First-principles data

When Ba3ZrTi2O9 [Pmm2, No. 25] (external pressure of 1.5 GPa) is calculated with HSE, the computed direct band gap is 3.976 eV.
When C10H16N2O3S4 [C2/c, No. 15] is calculated with DD-r2SCANH, the computed direct band gap is 5.134 eV.
When chalcopyrite CuBS2 ((100) plane strained biaxially by +1.6%) is calculated with r2SCAN+D3(BJ), the computed direct band gap is 2.021 eV. In the lab, CuBS2 (I-42d) shows an optical gap of 3.61 eV (at an unstated temperature, by diffuse reflectance, on a powder).
We ran HSE on InGaAl2P4 [R3m, No. 160] and found that its computed direct band gap is 2.158 eV.
When ZnWN2 [P63/mmc] is calculated with HSE, the computed direct band gap is 2.371 eV, the directionally averaged hole effective mass (harmonic mean) is 0.560 m_0, the G_Hill is 135.9 GPa, the VRH-averaged elastic modulus E is 353.9 GPa, the elastic tensor component C11 is 606.3 GPa and the elastic tensor component C12 is 213.5 GPa.
When COS (carbonyl sulphide) [R3m, No. 160] (external pressure of 3 GPa) is calculated with HSE06+D3, the computed direct band gap is 5.855 eV and the directionally averaged hole effective mass (harmonic mean) is 2.684 m_0.
We ran vdW-DF2 on C3H7PO2 [P-1, No. 2] and found that its computed direct band gap is 4.253 eV.
We ran LMBJ on BaNa2GeSSe3 [Cm, No. 8] and found that its computed direct band gap is 2.742 eV.